Computed values

tetragonal TiZrBa2O6 (space group P4mm, No. 99) ((001) in-plane biaxial strain of +2%) was studied in DFT-PBE (remark: doubtful), where its directional harmonic mean hole mass ⟨1/mh*⟩⁻¹ equals 1.234 m_0.
Within PET-MAD-S 1.6 (machine-learned potential), anti-CdCl2-type Cs2O ((0001) in-plane biaxial strain of -1.2%) (remark: doubtful: it relaxed to a cell whose proportions differ from the given one's by over 8%; without LO-TO splitting) is found to have a maximum zone-center phonon frequency (no LO-TO splitting) of 272 cm-1.
Pb2HfZrO6 (space group R3m) (+1% uniaxial strain along [11-20], other dimensions held) was studied in DFT-PBEsol, where its mean NN distance equals 2.110 Å, its min. Zr–1NN distance equals 2.036 Å and its distance from zirconium to the furthest atom in its first coordination sphere equals 2.182 Å.
Within DFT (LDA), monoclinic Ga2In2Se3Te (space group Cm, No. 8) ((100) in-plane biaxial strain of +1%) (remark: doubtful: the gap is so narrow that the bands may be crossed or inverted) is found to have a calculated direct band gap of 0.141 eV.
Within HSE03, tetragonal Pb3Mg2Se5 (space group I4/mmm, No. 139) (uniaxial strain ε = +1.6% along [100]) is found to have a calculated direct band gap of 1.029 eV.
orthorhombic Zn2CdMg2O5 (space group Imm2, No. 44) was studied in DFT-r2SCAN, where its electron effective mass equals 0.28 m_0.
monoclinic AlGa2InO6 (space group Cm, No. 8) (P = 3 GPa) was studied in DFT-r2SCAN, where its electron effective mass equals 0.27 m_0.
orthorhombic FeLu4LiO8 (space group Cmmm, No. 65) was studied in PBE+U, where its volume per atom equals 11 Å³/atom.
BaTiO2S (space group P4/mmm) was studied in PBE+U, where its electron effective mass equals 0.46 m_0.
Within DFT-PBEsol, hexagonal AlZr4N3 (space group P63/mmc, No. 194) is found to have a D_calc of 6.465 g/cm^3, a mean NN distance of 2.346 Å, a lattice parameter a of 3.217 Å, a unit cell dimension c of 24.88 Å and a mean first-shell distance ⟨R⟩ for the Zr site of 2.267 Å.
hexagonal NbP (space group P-6m2, No. 187) ((0001) in-plane biaxial strain of -0.75%) was studied in WC, where its calculated energy band gap equals 0.0 eV. When unstrained NbP (non-centrosymmetric tetragonal, I41md) is measured, the band gap is 0 eV (metallic, no gap).
Within rVV10, rhombohedral GeBi2S2Te2 (space group R3m, No. 160) is found to have a D_calc of 6.554 g/cm^3, a mean NN distance of 2.901 Å, a lattice parameter a of 4.220 Å, a unit cell dimension c of 39.91 Å and a ⟨d⟩ from the Bi site to its 6 NNs of 3.122 Å.
trigonal GaScYN3 (space group P3m1, No. 156) was studied in PET-MAD-S 1.6 (machine-learned potential), where its C44 equals 85.50 GPa.
HfTiNbN3 (space group P3m1) was studied in SevenNet-l3i5 (machine-learned potential), where its lowest zone-centre optic mode frequency (negative when imaginary) equals 102.3 cm-1.
Within DFT-HSE06, monoclinic TiSiO4 (space group P2, No. 3) is found to have a calculated direct band gap of 5.794 eV.
TiS2 (space group P-3m1) (+3% biaxial strain in the (0001) plane) was studied in PBE+D3(BJ), where its out-of-plane strain ε⊥ for the (0001) orientation equals -1.136 %.